| compound | symmetry | system | experimental value | functional | remark | result |
|---|---|---|---|---|---|---|
| Ga₃AsSb₂ | F222, No. 22 | - | - | SOGGA | - | density of states within about 0.4 eV of the Fermi energy 0.396 states/eV per atom |
| PtMn₄ | I4/m, No. 87 | - | - | MS-B86bl | not the ground state; doubtful | density of states within about 0.4 eV of the Fermi energy 1.380 states/eV per atom |
| Ta₃W₃Au₂ | R3̄, No. 148 | 2/2 superlattice | - | DFT-HSE06 | - | calculated band-gap energy 0.00 eV |
| V₄AlInC₂ | P6̄m2, No. 187 | 1/1 superlattice | - | PET-MAD-S 1.6 (machine-learned potential) | - | E_form -0.52 eV/atom |
| AgCO3 | R-3c | - | - | DFT-PBEsol | - | volume 11.2 Å³/atom |
| Ge₄SeSTe₂ | Pm, No. 6 | 1/1 superlattice | - | B3LYP | - | median energy of optical excitations 3.896 eV |
| ScTiCuAl₃ | P3m1, No. 156 | 1/1 superlattice | - | DFT (LDA) | - | density of states within about 0.4 eV of the Fermi energy 0.566 states/eV per atom |
| InBiSe₂ | R3̄m, No. 166 | - | - | DFT-r2SCAN | - | E_form -0.43 eV/atom |
| Ta₅VPdAu | Pmm2, No. 25 | 1/1 superlattice | - | rMS-RPBEl | - | magnetic moment 0.19 Bohr magnetons per atom |
| La₂FeRuGe₂ | P2₁/m, No. 11 | 2/2 superlattice | - | MACE-MPA-0 (machine-learned potential) | - | E_form -0.58 eV/atom |
| TiPt₂Se₃S₃ | R3̄, No. 148 | 2/2 superlattice | - | HSE06+D3 | - | mass per unit volume 6.808 g/cm^3; average nearest-neighbor distance ⟨d_NN⟩ 2.415 angstrom; lattice constant a 6.119 angstrom; lattice constant c 34.80 angstrom; average distance between Se and its 3 nearest neighbours 2.519 angstrom; average distance between S and its 3 nearest neighbours 2.396 angstrom |
| ZnCdSb₂P₂ | Pm, No. 6 | 2/2 superlattice | - | DFT-HSE06 | doubtful: it includes the strain energy of another functional's geometry | E_form 0.22 eV/atom |
| LuNiAl₂ | Cmcm, No. 63 | - | - | MACE-MPA-0 (machine-learned potential) | - | volume 16.9 Å³/atom |
| A15 V3Pt | Pm-3n | - | - | PET-OMAD-S (machine-learned potential) | - | E_form -0.45 eV/atom |
| A-type lanthanum(III) oxide | - | - | La2O3 (Ia-3): volume = 18.62 Å³/atom (diffraction) | DFT-PBEsol | - | volume 16.0 Å³/atom |
| MnMoCo₂Ni₄ | P4/mmm, No. 123 | 2/2 superlattice | - | rSCAN | doubtful: it includes the strain energy of another functional's geometry | E_form -0.02 eV/atom |
| Hf₃Zr₃MnInBi | P6̄, No. 174 | 1/1 superlattice | - | PBEsol+DMFT | - | maximum PM-phase persistent d-shell moment 0.427 μ_B; maximum short-time (τ = 0) d-shell moment 2.066 μ_B; mass enhancement m*/m 1.090 |
| Hf₂AuIn | I4/mmm, No. 139 | - | - | PET-OMat-S (machine-learned potential) | - | E_form -0.29 eV/atom |
| Ti₆TeS | Amm2, No. 38 | 1/1 superlattice | - | PET-OMAD-S (machine-learned potential) | - | Voigt–Reuss–Hill shear modulus 39.59 GPa; Young's modulus (Voigt–Reuss–Hill average) 107.6 GPa; ω_max(Γ) of the simulation cell 363.9 cm^-1; Poisson's ratio ν_H in the Hill approximation 0.359; polycrystalline longitudinal elastic wave velocity v_l 5.629 km/s; transverse wave speed c_T in a polycrystalline solid 2.642 km/s |
| FeCo₂Pt₂Pd₃ | P4/nmm, No. 129 | 2/2 superlattice | - | DFT-r2SCAN | doubtful: it includes the strain energy of another functional's geometry | E_form -0.07 eV/atom |
| Hf₂Zr₂C | P4/mmm, No. 123 | 1/1 superlattice | - | DFT-PBEsol | - | volume 18.8 Å³/atom |
| FePd2Cu | P4/mmm | - | - | DFT-PBEsol | - | magnetic moment 0.86 Bohr magnetons per atom |
| NaLiTi2S4 | P2/m | 1 + 1 superlattice | - | DFT-r2SCAN | - | volume 17.1 Å³/atom |
| CsKCAs₂ | Cm, No. 8 | 3/3 superlattice | - | DFT-HSE06 | - | E_form -0.01 eV/atom |
| GeAsSe | C2/m, No. 12 | - | - | r²SCAN+D3(BJ) | - | orientationally averaged effective hole mass (harmonic average) 0.420 mₑ |
| AgScS2 | I-42d | - | - | PET-MAD-S 1.6 (machine-learned potential) | - | bulk elastic modulus 56 GPa |
| damiaoite (PtIn₂) | - | - | - | MS-B86bl | - | density of states within about 0.4 eV of the Fermi energy 0.375 states/eV per atom |
| NdSF | P4/nmm | - | - | PBEsol+U+SOC | - | highest spin moment of any atom 2.808 μ_B; max. abs. orbital moment on a single atom 2.249 μ_B |
| VWNi₈ | Pmmm, No. 47 | 1/1 superlattice | - | r²SCAN-L | doubtful: it includes the strain energy of another functional's geometry | E_form -0.04 eV/atom |
| Ag₅Sn | Cmmm, No. 65 | - | - | SevenNet-l3i5 (machine-learned potential) | - | Voigt–Reuss–Hill shear modulus 12.41 GPa; Young's modulus (Voigt–Reuss–Hill average) 35.41 GPa; ω_max(Γ) of the simulation cell 122.7 cm^-1; Poisson's ratio ν_H in the Hill approximation 0.427; polycrystalline longitudinal elastic wave velocity v_l 3.194 km/s; transverse wave speed c_T in a polycrystalline solid 1.139 km/s |
| Mg3ZnSeSTe2 | Pmm2 | 1 + 1 superlattice | - | DFT-HSE06 | - | orientationally averaged effective hole mass (harmonic average) 0.571 mₑ |
| Zr₂Co | I4/mmm, No. 139 | - | - | MACE-MPA-0 (machine-learned potential) | - | Voigt–Reuss–Hill shear modulus 35.42 GPa; Young's modulus (Voigt–Reuss–Hill average) 96.99 GPa; second-order elastic constant C11 181.0 GPa; second-order elastic constant C12 90.24 GPa; second-order elastic constant C13 99.20 GPa; second-order elastic constant C33 173.1 GPa |